DFT results

crystal  symmetry  case  functional  V/N [Å^3/atom]  observed
Zr3TiN  Pm-3m  -  r2SCAN  18.2  -
orthorhombic La₄SiSbSe₂  #74  -  PBEsol  29.3  -
AlGa4NAs4  R3m  -  r2SCAN  20.2  -
monoclinic C₂₆H₁₆O₂  #14  -  r2SCAN+D4  9.7  volume = 10.26 Å³/atom (296 K, diffraction)
hexagonal ordered Hf₀.₅Zr₀.₅  #187  (0001) plane strained biaxially by +1%  PBEsol  22.3  -
tetragonal CuCsC₂  #131  -  B1WC  27.5  -
rhombohedral ordered Ge₁.₅Si₁.₅N₄  #146  -  PBEsol  10.5  -
monoclinic Zr₂HfS₂Te₄  #8  (001) plane strained biaxially by -2.4%  r2SCAN+D3(BJ)  27.5  -